1. scotlandite (PbSO3): GGA-PBEsol formation enthalpy -1.4 eV per atom; vs observed: PbSO3 (phase not stated): formation enthalpy = -669.9 kJ/mol (298 K)
2. PbSbVO5 [P-1, #2]: r²SCAN net magnetization 0.0 μ_B/atom
3. MoNbTi2O8 [C2/m, #12], (010) plane strained biaxially by -3%, remaining dimensions unchanged: GGA-PBE DOS within ~0.4 eV of EF 0.409 states/eV per atom, spin polarization P close to the Fermi level 18.74 %, largest on-site spin moment 1.102 Bohr magnetons
4. ScB3N4 [Pmm2]: PBE+D3(BJ) mean atomic volume 10 Å³/atom
5. Nb3WO8 [C2/m], +1.5% uniaxial strain along [010]: GGA-PBEsol length of lattice vector a 9.847 angstrom, unit-cell parameter b 5.725 angstrom, unit-cell parameter c 4.918 angstrom, density 7.074 g/cc, average distance from each atom to its closest neighbor 2.000 angstrom, shortest O–X distance (X in the first shell) 1.968 angstrom
6. Pb2HfSnO6 [P4mm], +1% biaxial strain in the (001) plane: rev-vdW-DF2 calculated bandgap energy 2.3 eV
7. HgPbSTe [R3m], on the lattice of CdPbSTe: WC DOS within ~0.2 eV of EF 0.270 states/eV per atom, Fermi-surface average of vF 5.048 10⁵ m/s
8. Pt2AgCu3 [Pm, #6]: MACE-MPA-0 (machine-learned potential) formation enthalpy -0.1 eV per atom
9. Cd3Cu3S5Se [Cm, #8]: GGA-PBEsol DOS within ~0.4 eV of EF 0.560 states/eV per atom
10. TiAu2 [I4/mmm, #139]: MACE-MPA-0 (machine-learned potential) min. optical phonon freq. at Γ (imag. as negative) 113.9 cm-1
11. WMoS2Se2 [P3m1], -3.6% biaxial strain in the (0001) plane: HSE06@PBE calculated min. direct gap 1.339 eV; vs observed: WMoS2Se2 (alloy, P63/mmc): optical gap = 1.74 eV (nanostructure, UV-Vis absorbance)
12. AuScSe2 [P3m1, #156], +2.4% (11-20) biaxial strain: PET-OMAD-S (machine-learned potential) (remark: without LO-TO splitting) highest phonon wavenumber at q = 0 (without LO–TO splitting) 292 cm-1
13. TaWS2Se2 [P3m1], +3% biaxial strain in the (0001) plane: LDA DOS within ~0.2 eV of EF 0.441 states/eV per atom
14. A-type Lu2O3 [P-3m1, #164]: LAK mean atomic volume 13 Å³/atom; vs observed: Lu2O3 (I213): volume = 14.02 Å³/atom (diffraction)
15. HfPt5 [F-43m, #216], P = 10 GPa: GGA-PBE mean atomic volume 16 Å³/atom
16. rock-salt TiN [Fm-3m, #225]: PW91 mean atomic volume 10 Å³/atom; vs observed: volume = 9.51 Å³/atom (diffraction)
17. ZrNbN2 [I41/amd, #141], +1% (001) biaxial strain: WC calculated bandgap energy 0.0 eV
18. LaHgAl3 [I4mm, #107]: AM05 min. optical phonon freq. at Γ (imag. as negative) 56.84 cm-1
19. K3Sb2Cl9 [P321, #150], -1.5% (0001) biaxial strain: r²SCAN mean atomic volume 32 Å³/atom
20. RuNiGa2 [P4/mmm]: LDA total density of states (TDOS) at EF 0.351 states/eV per atom, Fermi-surface average of vF 5.492 10⁵ m/s, G_VRH 87.23 GPa, E_VRH 230.8 GPa, elastic stiffness constant C11 301.1 GPa, elastic stiffness constant C12 179.8 GPa
21. GaAlO3 [R-3c]: GGA-PBE orientationally averaged effective hole mass (harmonic average) 0.816 m₀
22. Ti2N2O [Cmc21, #36]: MACE-MPA-0 (machine-learned potential) bulk modulus B 70 GPa
23. B20 CoGe [P213, #198], P = 10 GPa: r²SCAN mean atomic volume 11 Å³/atom
24. Cd6SSe2Te3 [Cm, #8]: GGA-PBE length of lattice vector a 16.68 angstrom, unit-cell parameter b 4.509 angstrom, unit-cell parameter c 10.72 angstrom, density 5.338 g/cc, average distance from each atom to its closest neighbor 2.699 angstrom, conventional unit cell angle β 105.6 deg
25. Mg4H7F [Amm2], -0.5% uniaxial strain along [010]: GGA-PBEsol (remark: without LO-TO splitting) highest phonon wavenumber at q = 0 (without LO–TO splitting) 1478 cm-1
26. ZrTiO4 [Pmn21], +2% biaxial strain in the (001) plane: GGA-PBEsol mean atomic volume 19 Å³/atom
27. NbSSe [P-3m1, #164]: GFN1-xTB (tight binding) DOS within ~0.4 eV of EF 1.032 states/eV per atom, energy difference ΔE with respect to the P3m1 ordered configuration -2.543 meV per atom
28. PbSi4C5 [I-4, #82]: r²SCAN orientationally averaged effective hole mass (harmonic average) 0.479 m₀
29. CdZn2S2Se [P3m1, #156]: mBJ calculated min. direct gap 2.152 eV
30. TiS2 [P-3m1, #164]: GFN1-xTB (tight binding) (remark: doubtful: it relaxed to a cell whose proportions differ from the given one's by over 8%) mean atomic volume 17 Å³/atom; vs observed: volume = 18.96 Å³/atom (diffraction)
31. SiGeO4 [P21, #4], -3% (001) biaxial strain: GGA-PBE CBM effective mass 0.55 m₀
32. Na2CdSe2O6 [R-3m, #166]: PBE+D3(BJ) orientationally averaged effective hole mass (harmonic average) 4.402 m₀